Sr2Ni5Si3 (Ibam) | r2SCAN+rVV10 | formation energy per atom -0.4 eV atom⁻¹
AuGeP (R3m) | optB86b-vdW | net magnetic moment μ 0.0 μB per atom
defect chalcopyrite CdIn2Te4 (I-4), carriers: electrons | HSE06 with spin-orbit coupling where it matters | conduction-band effective mass 0.14 m_e [experiment: electron mass 0.15 m_e (approximate, nearly independent of composition across the CdIn2Se4-CdIn2Te4 alloys, thermoelectric power)]
AuAlS2 (I-42d) | vdW-DF-cx | net magnetic moment μ 0.0 μB per atom
Zr2N2S (P63/mmc) | r²SCAN | atomic volume 15 Å³/atom [experiment: volume 14.47 Å³/atom (diffraction)]
IrAs2 (iridium diarsenide) (Pa-3) | r²SCAN | net magnetic moment μ 0.0 μB per atom
ordered Y2Sn0.5Ge1.5O7 (R-3m) | r²SCAN | highest hole effective mass in any crystal direction 46.73 m_e | energy separation to the next band at the valence band maximum 0.34 eV | smallest splitting between the lowest and next conduction bands near the conduction band minimum 1.26 eV | smallest separation ΔE_min to the next band for near-edge hole states 0.13 eV | absolute CBM offset between spin channels 0.00 eV | depth of the highest opposite-spin valence state below the valence band maximum 0.00 eV
TeSe2 (C2) | optB86b-vdW | density ρ 5.77 g/cm^3 | energy relative to competing phases -9 meV atom⁻¹
MoMnP (Pnma) | r²SCAN | highest magnetic moment on any atom 2.31 Bohr magnetons | J_s 0.00 T | magnitude of the spin polarization at the Fermi level 0.0 % | energy advantage of parallel spin alignment over the best alternative arrangement -78.1 meV per magnetic atom
As2SO6 (C2) | r2SCAN+D4 | density ρ 3.63 g/cm^3 | energy relative to competing phases 25 meV atom⁻¹
KNaPdTe2 (Cmc21) | HSE06 | calculated band gap 1.3 eV
Be2Zn2P3 (I-4m2) | r²SCAN | net magnetic moment μ 0.0 μB per atom